According to SevenNet-l3i5 (machine-learned potential), InAlO3 (space group Pm-3m) has an incompressibility of 192 GPa.
According to RPBE, TaN (space group P-62m) has a calculated energy gap of 0.0 eV. Experiment gives it a band gap of 0 eV (ε, hexagonal, a metal, no gap).
At the r2SCAN meta-GGA level, CoAgAl (space group P3m1, trigonal) (biaxial ε∥ = +2.4%, (0001) plane) shows a near-Fermi-level density of states (DOS, window half-width ≈ 0.2 eV) of 0.421 states/eV per atom, an average Fermi velocity of 4.844 10⁵ m/s, a DOS spin polarization near EF of -12.91 %, a maximum local spin moment of 1.684 μB, a strain energy Es of 12.88 meV per atom and an average in-plane normal stress (+ tensile, − compressive) of 5.522 GPa.
At the MACE-MPA-0 (machine-learned potential) level, FeCoPt₂ (space group I4̄m2, tetragonal) shows a V/N of 14 Å^3/atom.
At the MEAM (force field) level, FeCo₆ (space group Cmcm, orthorhombic) shows a VRH shear modulus G of 46.68 GPa, an aggregate Young's modulus Y (VRH) of 129.3 GPa, a Poisson's ratio from the Hill-averaged bulk and shear moduli of 0.385, a longitudinal wave velocity of the polycrystalline aggregate of 5.488 km/s, a speed of sound (shear waves, polycrystal) of 2.376 km/s and a θD^el of 351.5 K.
At the RPBE level, a free-standing 2D crystal of CoCl₂ shows an E_vac − E_CBM of 5.7 eV.
At the PBEsol+D3(BJ) level, GaAl₃N₄ (space group P4̄3m, cubic) (remark: without LO-TO splitting) shows a highest phonon wavenumber at q = 0 (without LO–TO splitting) of 716 1/cm.
At the DFT (PBEsol) level, W₂V₂SeTe₇ (space group P3m1, trigonal) shows a magnetization M of 0.1 μ_B/atom.
According to GLLB-SC, Ba₂TiSnO₆ (space group Pmm2, orthorhombic) (external pressure of 12 GPa) has a calculated energy gap of 4.4 eV.
At the DFT (PBE) level, Bi₂VSbO₈ (space group I4̄, tetragonal) shows a formation energy from the elements of -1.6 eV/atom.
At the PET-OMAD-S (machine-learned potential) level, ScAlN2 (space group C2/m) shows a formation energy from the elements of -1.6 eV/atom.
At the DFT (PBEsol) level, TiIr₂PdSi₄ (space group Pm, monoclinic) shows a near-Fermi-level density of states (DOS, window half-width ≈ 0.2 eV) of 0.345 states/eV per atom.
At the r2SCAN meta-GGA level, CsCl-type RhIn (space group Pm-3m) shows a near-Fermi-level density of states (DOS, window half-width ≈ 0.2 eV) of 0.521 states/eV per atom and an average Fermi velocity of 3.991 10⁵ m/s.
At the BLYP level, NaAs (space group F-43m) shows a near-Fermi-level density of states (DOS, window half-width ≈ 0.2 eV) of 2.444 states/eV per atom, an average Fermi velocity of 2.215 10⁵ m/s and a relative total energy (P212121 phase taken as zero) of 944.3 meV per atom.
According to GFN1-xTB (tight binding), WHfMo2S8 (space group P-6m2) (remark: doubtful: it relaxed to a cell whose proportions differ from the given one's by over 8%) has a VRH shear modulus G of 23.58 GPa, an aggregate Young's modulus Y (VRH) of 61.86 GPa, a second-order elastic constant C11 of 143.6 GPa, a second-order elastic constant C12 of 51.63 GPa and a second-order elastic constant C13 of 14.24 GPa.
At the DFT (PBEsol) level, BaHgF₄ (space group R3̄m, rhombohedral) shows a formation energy from the elements of -2.6 eV/atom.
At the DFT (PBEsol) level, GaAl₃P₄ (space group Cm, monoclinic) shows a lowest optical phonon frequency at Γ (imaginary shown as negative) of 90.75 1/cm, an orientationally averaged electronic relative permittivity εr,∞ of 8.867 and a directionally averaged long-wavelength refractive index of 2.978.
According to DFT (PBEsol), NiPtCd₂Al₈ (space group P2/m, monoclinic) (ε_biax = +1.5% in the (001) plane, all other strains zero) has an average nearest-neighbor distance of 2.489 Å, a distance from platinum to the closest atom in its first coordination shell of 2.469 Å and a largest Pt–ligand distance in the first coordination shell of 2.617 Å.
According to DFT (PBEsol), SnSiO₄ (space group Cmmm, orthorhombic) (remark: doubtful; without LO-TO splitting) has a highest phonon wavenumber at q = 0 (without LO–TO splitting) of 827 1/cm.
According to DFT (PBEsol), Hf₂TiNb₃N₆ (space group P3m1, trigonal) (uniaxial strain ∥ [112̄0]: +1.5%) has a near-Fermi-level density of states (DOS, window half-width ≈ 0.4 eV) of 0.395 states/eV per atom.
According to PET-MAD-S 1.6 (machine-learned potential), BaCdBiF (space group P4/nmm) has an incompressibility of 35 GPa.
At the optB88-vdW level, NbMoSn₂S₈ (space group Pmm2, orthorhombic) (biaxial ε∥ = +2.25%, (010) plane) shows a near-Fermi-level density of states (DOS, window half-width ≈ 0.4 eV) of 0.444 states/eV per atom.
At the PBE+SOC level, CdHgSeTe (space group P3m1, trigonal) (biaxial ε∥ = -1%, (0001) plane) shows a V/N of 33 Å^3/atom.
According to HSE06@PBE, wolframite-type MgWO₄ (ε_biax = -3% in the (010) plane, all other strains zero) has a calculated minimum direct band gap of 5.197 eV. When unstrained MgWO4 (wolframite, monoclinic, P2/c) is measured, the band gap is 4.06 eV.
According to rev-vdW-DF2, FeZnTe₂ (space group P4̄m2, tetragonal) (uniaxial strain ∥ [110]: +2.4%) has a mean transverse strain ε_trans of -0.804 %.
At the PBEsol+D3(BJ) level, monoclinic K₂SnBr₆ (biaxial ε∥ = -1.5%, (001) plane) shows a calculated energy gap of 1.7 eV.
According to SCAN, tetragonal perovskite BaTiO₃ has a calculated minimum direct band gap of 2.789 eV. Experimentally, it has a smallest direct gap of 3.05 eV (tetragonal, single crystal, 298 K, from k^2 extrapolation, optical absorption edge).
According to DFT-LDA, TiSi₇C₈ (space group P3m1, trigonal) has an electron band mass of 1.19 m0.
At the EAM (force field) level, Fe₅Pt₂Ni₄Ag (space group Pmm2, orthorhombic) ([010]–[001] shear strain: +1.5%) shows a strain energy Es of 0.692 meV per atom and a shear stress of 1.222 GPa.
According to PBE+D3(BJ), orthorhombic Ca₂Si ([100]–[010] shear strain: +5.4%) (remark: without LO-TO splitting) has a highest phonon wavenumber at q = 0 (without LO–TO splitting) of 272 1/cm.
At the HSE06 hybrid DFT level, rock-salt MgO (external pressure of 20 GPa) shows a calculated energy gap of 7.6 eV. In experiments on MgO (rock-salt, Fm-3m) at ambient pressure, the band gap is 7.8 eV (approximate).
At the PET-MAD-S 1.6 (machine-learned potential) level, CdHgS₂ (space group P3m1, trigonal) shows a V/N of 26 Å^3/atom.